Q: What does optB88-vdW give for trigonal IrAsI (space group P3m1)?
A: The volume is 24.6 Å³ per atom.

Task: estimate the PBE result for the (11-20) surface of wurtzite AlN (space group P63mc) (4.7 Å film).
Answer: electron affinity 3.34 eV
Measurements on AlN (P63mc) find an electron affinity of 1.9 eV.

Q: What does PBEsol give for a neutral missing Si atom in hexagonal Ge3Si3N8 (space group P-6) (28-atom cell)?
A: The mean outward shift of the defect site's first shell of neighbours is 0.104 Å and the largest shift of a host atom is 0.204 Å.

Task: estimate the PBE result for the (11-20) surface of CoCu2 (space group P-3m1) (5.0 Å film).
Answer: net moment 0.58 μB per atom

Q: What does PBE0@PBE give for the (110) surface plane of tetragonal NaC (space group I41/acd) (4.7 Å film)?
A: The ionization potential is 5.97 eV.

Q: What does r²SCAN give for the (110) surface plane of orthorhombic Ag2Sr (space group Imma) (10.1 Å film)?
A: The work function is 3.12 eV.

Q: What does PBEsol give for the (11-20) surface plane of rhombohedral Bi (6.9 Å film)?
A: The computed band gap is 0.15 eV.
As measured, bulk Bi (R-3m) has a smallest direct gap of 0.01 eV (semimetal, gap at L point, approximate).

Task: estimate the r²SCAN result for a two-dimensional crystal of trigonal WSSe (space group P-3m1) (3 layers) (remark: doubtful).
Answer: ionization potential 5.42 eV

Task: estimate the rev-vdW-DF2 result for monoclinic Ge8S4TeSe3 (space group Cm).
Answer: volume 22.8 Å³ per atom

Task: estimate the PBE result for the (100) surface of Si2CN4 (space group Aea2) (5.5 Å film).
Answer: ionization potential 6.21 eV

Task: estimate the PBEsol result for hexagonal La2O3 (space group P-3m1).
Answer: volume 15.9 Å³ per atom
When La2O3 (Ia-3) is measured, the volume is 18.62 Å³/atom (diffraction).

Task: estimate the optB86b-vdW result for tetragonal InScN2 (space group I41/amd).
Answer: computed band gap 1.59 eV